{"formula": "(0 1 0)-oriented Nb2Te3 surface", "sg": "P2_1/m", "case": "8.9-Å-thick slab", "xc": "r²SCAN+D3(BJ)-ATM", "remark": "doubtful: it includes the strain energy of another functional's geometry", "surface energy [J/m^2]": 0.86}
{"formula": "Ni2InGa2", "case": "(10-10) film, about 11 Å thick (on the ordered crystal's own axes), with Al for the outermost Ga", "xc": "HSE06", "calculated energy gap [eV]": 0.00}
{"formula": "Y2Se2Te", "sg": "Immm", "xc": "SCAN+rVV10", "remark": "doubtful: it includes the strain energy of another functional's geometry", "E_f [eV/atom]": -1.97}
{"formula": "α-rhombohedral elemental boron", "experiment": "volume = 7.32 Å³/atom (diffraction)", "xc": "PBEsol", "atomic volume [Å³/atom]": 7.1}
{"formula": "RhCo", "sg": "C2/m", "case": "(001) surface, 17.3 Å film", "xc": "r²SCAN", "remark": "doubtful: it includes the strain energy of another functional's geometry", "surface energy [J/m^2]": 2.15}
{"formula": "(1 0 1)-oriented Hg2SiS4 surface", "sg": "I-42m", "case": "15.1-Å-thick slab", "xc": "HSE06", "surface energy [J/m^2]": 0.12}
{"formula": "RaO (radium oxide)", "sg": "P6_3/mmc", "case": "(11-20) face, 11.6-Å-thick slab", "xc": "TASK", "E_vac − E_VBM [eV]": 1.44}
{"formula": "AgFeZr2F11", "sg": "C2/m", "case": "Hf-for-Zr substitution, 1 of 4 replaced", "xc": "r²SCAN", "total spin magnetic moment of the cell [μB]": 8, "largest atomic spin magnetic moment [μB]": 3.580}
{"formula": "Mg4La3Ag4", "sg": "Immm", "xc": "PBEsol", "atomic volume [Å³/atom]": 24.2}
{"formula": "AgAlSiTe4", "sg": "I-4", "case": "neutral Te self-interstitial, supercell of 35 atoms", "xc": "r²SCAN+D3(BJ)-ATM", "calculated largest Eg near the Fermi energy [eV]": 1.059, "calculated E_LUMO − E_HOMO [eV]": 1.059}
{"formula": "K2MgC2O6", "sg": "R-3m", "xc": "TASK", "calculated largest Eg near the Fermi energy [eV]": 5.809, "calculated E_LUMO − E_HOMO [eV]": 5.809}
{"formula": "Zr5C4O", "sg": "C2/m", "xc": "r²SCAN", "unit cell dimension a [Å]": 5.759, "lattice constant b [Å]": 3.324, "cell parameter along the c axis [Å]": 13.66}
{"formula": "Fe6Ga", "sg": "C2/m", "xc": "vdW-DF2", "average DOS within approximately ±0.4 eV of the Fermi level [states/eV per atom]": 1.022, "spin polarization ratio near the Fermi energy [%]": 4.53, "largest atomic spin magnetic moment [μB]": 2.239}
{"formula": "BaNi2Ga2", "sg": "Cmcm", "xc": "PBEsol", "average DOS within approximately ±0.4 eV of the Fermi level [states/eV per atom]": 0.644}
{"formula": "Hf6C5O", "sg": "C2/m", "xc": "HSE06", "average DOS within approximately ±0.4 eV of the Fermi level [states/eV per atom]": 0.159}
{"formula": "Au4GeSb3", "sg": "Pm-3m", "xc": "LDA (VWN)", "average DOS within approximately ±0.4 eV of the Fermi level [states/eV per atom]": 0.449}